First-principles data

wurtzite zinc monoxide, +1.5% equibiaxial strain in (0001) / DFT (PBEsol) / mean atomic volume: 12.0 Å^3/atom [lab value: unstrained ZnO (P63mc): volume = 11.90 Å³/atom (293 K, diffraction)]
pyrite-type PtBi2 (space group Pa-3) / DFT (PBEsol) / bulk modulus: 96 GPa